Simulation summary

CsCl-type TlBr in Pm-3m
functional: PBE+SOC
average volume per atom: 33.0 Å³/atom
experiment: volume = 31.52 Å³/atom (diffraction)

Zr3N in P6322
functional: SevenNet-l3i5 (machine-learned potential)
average volume per atom: 18.5 Å³/atom

CdZnTe2 in P-4m2
functional: DFT-LDA
average volume per atom: 30.6 Å³/atom

Mg2Li in P63/mmc, +1% uniaxial deformation along [0001]
functional: DFT (PBE)
average volume per atom: 21.9 Å³/atom

ThCr2Si2-type BaRu2As2 in I4/mmm
functional: optB88-vdW
average volume per atom: 21.9 Å³/atom

1T-titanium(IV) selenide, 0.5 GPa
functional: PBE+D3(BJ)
average volume per atom: 20.3 Å³/atom
experiment: TiSe2 (P-3m1) at ambient pressure: volume = 21.60 Å³/atom (diffraction)

Mn2Ti in P63/mmc, (0001) biaxial strain, ε = -1.2%
functional: MACE-MPA-0 (machine-learned potential)
average volume per atom: 12.5 Å³/atom
experiment: unstrained Mn2Ti (P63/mmc): volume = 13.38 Å³/atom (diffraction)

InSbTe3 in R3m
functional: PBE+D3(BJ)
average volume per atom: 30.8 Å³/atom